Crystal	Symmetry	System	Theory	Remark	Result	experiment
Na₂BiIO₆	Fm3̄m, No. 225	-	DFT-PBEsol	doubtful: two programs disagree under PBEsol	theoretical smallest direct gap 1.637 eV	-
Rb₂MgC₂O₆	R3̄m, No. 166	-	AM05	doubtful: it includes the strain energy of another functional's geometry	formation energy -1.86 eV per atom	-
Sn2SSe3	C2/m	-	PET-MAD-S 1.6+D3(BJ) (machine-learned potential)	-	formation energy -0.47 eV per atom	-
La₂Lu₃ZrGa₄	C222, No. 21	-	DFT-PBEsol	-	formation energy -0.43 eV per atom	-
NaTlCdTe₂	C2/m, No. 12	-	optB88-vdW	-	hole mass (harmonic mean over directions) 0.624 m_e	-
TiWCrC₃	P3m1, No. 156	-	DFT-HSE06	-	formation energy -0.25 eV per atom	-
Ga₅PAs₃Sb	Imm2, No. 44	-	vdW-DF	doubtful: it includes the strain energy of another functional's geometry	formation energy -0.26 eV per atom	-
L12 TiPd3	Pm-3m	+0.75% biaxial strain in the (111) plane	HISS	-	volume 14.7 Å³ per atom	unstrained TiPd3 (Pm-3m): volume = 13.94 Å³/atom (diffraction)
Na2YBiTe3Se	Pm	-	DFT (LDA)	-	hole mass (harmonic mean over directions) 0.565 m_e	-
NbPtS₃Se	P3m1, No. 156	-	HSE06+D3(BJ)	-	volume 18.2 Å³ per atom	-
Cs₂MgSnTe₄	I4̄2m, No. 121	-	DFT (LDA)	-	electron effective mass 0.38 electron masses	-
BeNa₂I₃Br	Cm, No. 8	-	HSE06+BSE	-	refractive index at 589 nm with excitons 2.042	-
Zn₂SSe	I4̄2d, No. 122	-	DFT-PBEsol	-	formation energy -0.74 eV per atom	-
AlSiTe₃	C2/m, No. 12	constrained to the InSiTe₃ lattice	r²SCAN+rVV10	-	lowest optical phonon at the zone centre (negative if imaginary) 63.16 cm⁻¹	-
YCuSe₂	R3̄m, No. 166	-	DD-RSH-CAM	-	theoretical smallest direct gap 4.092 eV	-
In₃Al₂SbTe₆	C2/m, No. 12	-	DFT-PBEsol	-	mean distance from Sb to its 6 nearest neighbours 3.054 Å; mean distance from Al to its 6 nearest neighbours 2.856 Å	-
AlGaSnI6	R3	+1% uniaxial strain along [1-100]	PET-OMat-S+D3(BJ) (machine-learned potential)	-	volume 39.8 Å³ per atom	-
CsBaN₃O₆	R3, No. 146	constrained to the CsCaN₃O₆ lattice	DFT-PBEsol	-	theoretical smallest direct gap 2.206 eV	-
Hf2Zr3N4	P-3m1	-	SevenNet-0 (machine-learned potential)	-	formation energy -1.59 eV per atom	-
W₂IrRh	P4/mmm, No. 123	-	PET-OMat-S (machine-learned potential)	-	elastic constant C44 198.2 GPa; Poisson's ratio (Hill average) 0.274; longitudinal speed of sound in a polycrystal 5.360 km/s; transverse speed of sound in a polycrystal 2.992 km/s; elastic Debye temperature 401.5 K	-
Hf₆N₂O	P3̄1m, No. 162	at a pressure of 2.5 GPa	r²SCAN+rVV10	-	volume 15.0 Å³ per atom	-
ScInN₂	R3̄m, No. 166	(0001) in-plane biaxial strain of -0.75%	DFT-PBEsol	-	lattice constant a 3.211 Å; lattice constant c 31.52 Å; density 6.648 g/cm³; mean distance to the nearest neighbour 2.258 Å; shortest distance from Sc to its first shell of neighbours 2.225 Å; longest distance from Sc to its first shell of neighbours 2.256 Å	-
HfPtNiZn	F4̄3m, No. 216	(111) in-plane biaxial strain of -1%	DFT-HSE06	-	theoretical band gap 0.00 eV	-
ScInSe₂O₆F₂	Pm, No. 6	-	DSH	-	theoretical smallest direct gap 6.977 eV	-